Calculated properties

When Si₃GeSn₂ [I4̄m2] is calculated with LDA, the cell volume per atom is 25 Å³/atom. Experimentally, unstrained Al5C3N (P63mc) has a volume of 11.22 Å³/atom (diffraction). When Al₅C₃N [P6₃mc] ([112̄0] axis strained uniaxially by -1%) is calculated with vdW-DF3-opt2, the cell volume per atom is 11 Å³/atom. When AlPS₂Se₂ [P1] is calculated with PET-OMAD-S (machine-learned potential), the cell volume per atom is 24 Å³/atom. We ran rMS-RPBEl on In₃NPAs [P3m1] (P = 2 GPa) and found that its cell volume per atom is 23 Å³/atom. We ran MACE-MPA-0 (machine-learned potential) on ZnPtNi2N [P4/mmm] and found that its cell volume per atom is 12 Å³/atom. We ran r²SCAN on Ca₂VO₃ [Immm] and found that its cell volume per atom is 12 Å³/atom. We ran r²SCAN on SiSn [Cm] (P = 3 GPa) and found that its cell volume per atom is 26 Å³/atom. When monoclinic AlNbO₄ [C2/m] ([010] axis strained uniaxially by -1.5%) is calculated with PBEsol, the cell volume per atom is 12 Å³/atom.